Computed values

compound & space group & theory & result & expt. \\
\hline
ScSe & P6$_3$/mmc & r2SCAN & mean atomic volume 20.6 Å^3/atom & ScSe (Fm-3m): volume 20.09 Å³/atom (diffraction) \\
CdZn$_3$Sb$_8$O$_{16}$ & P222 & r2SCAN & shear elastic modulus 19 GPa; Young modulus 47 GPa & - \\
In$_4$Ge(PF$_6$)$_4$Cl$_2$ & C2 & r²SCAN+rVV10 & magnetic moment per atom 0.00 μ_B/atom & - \\
GaSi$_2$AsTe$_6$ & R3 & HSE06 & computed energy band gap 0.83 eV & - \\